Computed values

Task: estimate the GW (G0W0@PBEsol) result for sodium hexafluoroscandate (Na3ScF6) (Fm-3m).
Answer: computed smallest direct gap 9.452 eV

Q: What does DFT-PBE give for In2Cd3GeO8 (Cm) (ε_biax = +0.75% in the (001) plane)?
A: The energy relative to the unstrained cell is 0.527 meV/atom and the mean in-plane stress, positive in tension is 0.982 GPa.

Q: What does TASK give for zinc-blende ZnS?
A: The computed band gap is 3.89 eV.
Experimentally, ZnS (F-43m) has a band gap of 3.6 eV (β, 0 K).

Q: What does EAM (force field) give for AgZr3 (Pm-3m) (ε_biax = -1% in the (001) plane)?
A: The energy relative to the unstrained cell is 1.048 meV/atom and the mean in-plane stress, positive in tension is -0.802 GPa.

Q: What does DFT (LDA) give for Zn3Cd2Te5 (R3m)?
A: The hole mass (harmonic mean over directions) is 0.192 m_e.

Task: estimate the DFT-PBE result for erniggliite (Tl2As2SnS6) (uniaxial strain ε = +0.5% along [0001]).
Answer: hole mass (harmonic mean over directions) 1.446 m_e, energy relative to the unstrained cell 0.013 meV/atom and uniaxial stress, positive in tension 0.092 GPa

Q: What does DFT-PBE give for a 2D sheet of SnZrS4 (in-plane uniaxial ε = -1%, ⊥ shortest lattice translation)?
A: The electron affinity is 6.25 eV.

Task: estimate the PBE0@PBE result for hafnium zirconate (HfZrO4) (P-4m2) (ε_biax = +1.6% in the (110) plane, all other strains zero).
Answer: computed smallest direct gap 7.013 eV

Task: estimate the PET-MAD-S 1.6 (machine-learned potential) result for PbSiC2 (P3m1) (remark: without LO-TO splitting).
Answer: top optical phonon 833 cm⁻¹

Q: What does PBE0 give for RuLaBa2O6 (C2/m)?
A: The computed band gap is 3.00 eV.

Task: estimate the HSE06@PBE result for Zn2SSe (P-4m2).
Answer: computed smallest direct gap 2.741 eV

Q: What does DFT-PBE give for OsNbLi2O6 (R3) (ε_biax = -1.6% in the (0001) plane)?
A: The volume is 10.4 Å³ per atom.

Q: What does DFT-r2SCAN give for NbHfO4 (P-4m2)?
A: The density of states within about 0.2 eV of the Fermi level is 0.678 states/eV per atom.

Q: What does r2SCAN+rVV10 give for half-Heusler PdScSb (ε_biax = +2.25% in the (110) plane) (remark: without LO-TO splitting)?
A: The top optical phonon is 217 cm⁻¹.

Task: estimate the DFT-PBEsol result for GaYO3 (R32).
Answer: elastic constant C33 216.3 GPa and elastic constant C44 59.96 GPa

Task: estimate the DFT-r2SCAN result for TaPbO3 (Pm-3m).
Answer: density of states within about 0.2 eV of the Fermi level 0.420 states/eV per atom

Q: What does DFT-PBE give for SnSi2O6 (C2)?
A: The static permittivity is 5.7.

Task: estimate the DFT-PBE result for wurtzite gallium monoarsenide (P63mc).
Answer: volume 23.7 Å³ per atom
Experiment gives GaAs (F-43m) a volume of 22.59 Å³/atom (diffraction).

Task: estimate the MACE-MPA-0 (machine-learned potential) result for PtIn2 (Fm-3m).
Answer: volume 22.7 Å³ per atom
When it is measured, the volume is 21.48 Å³/atom (diffraction).

Q: What does r2SCAN+rVV10 give for CsCl-type AgLi (Pm-3m)?
A: The volume is 15.1 Å³ per atom.
Experiment gives it a volume of 15.90 Å³/atom (diffraction).

Task: estimate the DFT-PBE result for NbTaAsP (Pc).
Answer: volume 16.8 Å³ per atom

Task: estimate the BLYP result for TiGeSi (C2/c) (+1.6% biaxial strain in the (001) plane, other dimensions held).
Answer: density of states within about 0.2 eV of the Fermi level 0.388 states/eV per atom, energy relative to the unstrained cell 5.034 meV/atom and mean in-plane stress, positive in tension 2.903 GPa

Q: What does MACE-MPA-0 (machine-learned potential) give for Sn3Pb2BaO9 (P4/mmm)?
A: The energy of formation is -1.78 eV per atom.

Task: estimate the HSE06@PBE result for Zn3CdSO3 (Pm) (ε_biax = +0.75% in the (001) plane).
Answer: computed band gap 1.50 eV

Task: estimate the PET-MAD-S 1.6 (machine-learned potential) result for 2H-germanium.
Answer: bulk modulus 60 GPa
When Ge (diamond, Fd-3m) is measured, the bulk modulus is 75 GPa (300 K).

Q: What does DFT-r2SCAN give for Hg6SSe2Te3 (P3m1) (+1.8% shear deformation between [0001] and [1-100])?
A: The mean distance to the nearest neighbour is 2.707 Å, the shortest distance from Te to its first shell of neighbours is 2.800 Å and the longest distance from Te to its first shell of neighbours is 2.843 Å.

Task: estimate the PBEsol+D3(BJ)-ATM result for In2GaAlSe6 (P-6m2).
Answer: volume 23.6 Å³ per atom

Q: What does GW (G0W0@PBE) give for Ge4SSe2Te (Pm) (uniaxial strain ε = +4.5% along [010])?
A: The computed band gap is 0.73 eV.

Q: What does revTPSS give for strontium digallide (SrGa2) (P6/mmm)?
A: The computed band gap is 0.00 eV.

Q: What does DFT-r2SCAN give for chromium(III) nitride (CrN) (P63/mmc)?
A: The computed band gap is 0.00 eV.

Task: estimate the DFT-PBE result for CoNiSi (F-43m) (on the lattice of PtNiSi).
Answer: net moment 0.62 μB per atom

Task: estimate the DFT-PBEsol result for SnGeO4 (Cmmm).
Answer: volume 10.8 Å³ per atom